Computed values

| Compound | Symmetry | System | Functional | Remark | net spin moment [μ_B/atom] | measured |
|---|---|---|---|---|---|---|
| rhombohedral Na₂RuCl₆ | R3̄ | - | rVV10 | - | 0.2 | - |
| tetragonal Sm₃YO₄Br₄ | I4mm | - | GGA-PBEsol | - | 1.2 | - |
| Cr6ZnSi | P4/mmm | - | DFT-LDA | - | 0.0 | - |
| rhombohedral MnVF₆ | R3̄ | - | WC | - | 0.8 | - |
| HfMoNi2Ge4 | P4mm | - | r²SCAN+rVV10 | - | 0.1 | - |
| triclinic MnCr₂Se₄ | P1̄ | - | HSE | - | 0.0 | - |
| defect chalcopyrite manganese thiogallate | - | ε_biax = +3% in the (001) plane | GGA-PBEsol | - | 0.7 | - |
| Fe3Ir4Ga | P4/mmm | - | r²SCAN | - | 1.6 | - |
| Mn4SSe3 | Cm | on the lattice of Zn4SSe3 | r²SCAN | - | 2.5 | - |
| orthorhombic Sr₂CuPdCl₈ | Fmmm | - | HSE | not the ground state; doubtful: two programs disagree under PBEsol | 0.1 | - |
| LiOsF6 | R-3 | - | r²SCAN | - | 0.4 | - |
| tetragonal ordered Mn₂FeGe₀.₅Si₀.₅ | P4̄m2 | external pressure of 8 GPa | DFT-LDA | doubtful | 0.5 | - |
| FeIr3 | Fmmm | - | GGA-PBEsol | - | 0.6 | - |
| rhombohedral FrIrF₆ | R3̄ | - | HSE | - | 0.2 | - |
| cubic VZn₃ | Fm3̄m | - | r²SCAN+D3(BJ)-ATM | - | 0.6 | - |
| cubic Mn₂CoIn | F4̄3m | ε_biax = -0.5% in the (111) plane | GGA-PBEsol | not the ground state | 1.9 | unstrained Mn2CoIn (F-43m): saturation moment per atom = 0.475 μB (polycrystal, 5 K, SQUID) |